DFT results

Formula & Symmetry & Case & Method & Calculated E$_g$ [eV] & experimental value \\
\hline
GeI$_2$ & R$\bar{3}$m & - & DFT-LDA & 1.77 & GeI2 (P-3m1): band gap = 2.59 eV (optical measurement) \\
Ba$_6$MoWO$_{12}$ & R$\bar{3}$ & - & TPSSh & 3.61 & - \\
MgZn$_2$N$_2$ & P$\bar{3}$m1 & +1% isotropic strain within the (0001) plane & HSE & 1.47 & - \\
LuScSe$_2$ & R3m & - & r²SCAN & 0.00 & - \\
CuAlTe$_2$ & P$\bar{4}$m2 & - & N12-SX & 1.71 & CuAlTe2 (chalcopyrite, I-42d): band gap = 2.06 eV (300 K) \\
Hg5SSe4 & I-4 & on the lattice of Cd5SSe4 & HSE & 0.00 & - \\
CsBrF2 & Pnnm & +1.5% biaxial strain in the (010) plane, other dimensions held & DD-r2SCANH & 8.04 & - \\
Cd$_3$BeS$_3$Te & R3m & - & HSE & 2.05 & - \\